{"formula": "wurtzite BP", "case": "biaxial ε∥ = -3%, (0001) plane", "xc": "PBEsol", "volume [Å3/atom]": 10.9, "experiment": "unstrained BP (F-43m): volume 11.77 Å³/atom (diffraction)"}
{"formula": "rhombohedral AlBN2", "sg": "No. 160", "case": "at p = 1.5 GPa", "xc": "HSE06", "calculated lowest direct bandgap [eV]": 5.427}
{"formula": "CaMgSn2O6", "sg": "R3", "xc": "PBEsol", "bulk elastic modulus [GPa]": 136}
{"formula": "rhombohedral Mg4Te5O3", "sg": "No. 146", "xc": "HSE06", "CBM effective mass [mₑ]": 0.62}
{"formula": "Ba2SeH2", "sg": "P-3m1", "case": "at 8 GPa", "xc": "r2SCAN+D4", "remark": "without LO-TO splitting", "highest optical phonon frequency at Γ [cm-1]": 885}
{"formula": "tetragonal AgCdAsS4", "sg": "No. 82", "xc": "PBEsol", "remark": "without LO-TO splitting", "highest optical phonon frequency at Γ [cm-1]": 377}
{"formula": "V", "sg": "Fddd", "xc": "OFR2", "volume [Å3/atom]": 13.3, "experiment": "V (Im-3m): volume 13.72 Å³/atom (diffraction)"}
{"formula": "TiCoPtGa", "sg": "I-4m2", "xc": "HSE06", "calculated bandgap energy [eV]": 0.00}
{"formula": "tetragonal ordered Mg0.5Zn0.5SiP2", "sg": "No. 82", "xc": "PET-OMAD-S (machine-learned potential)", "formation energy per atom [eV per atom]": -0.35}
{"formula": "Al3GaO4", "sg": "P1", "case": "+2.4% uniaxial strain along [001]", "xc": "HSE06", "calculated bandgap energy [eV]": 3.29}
{"formula": "Be2Cd2S3Te", "sg": "R3m", "xc": "PET-OMat-S (machine-learned potential)", "bulk elastic modulus [GPa]": 58}
{"formula": "CaAgRhH6", "sg": "F-43m", "case": "+1.5% uniaxial strain along [001]", "xc": "DD-r2SCANH", "calculated bandgap energy [eV]": 3.91}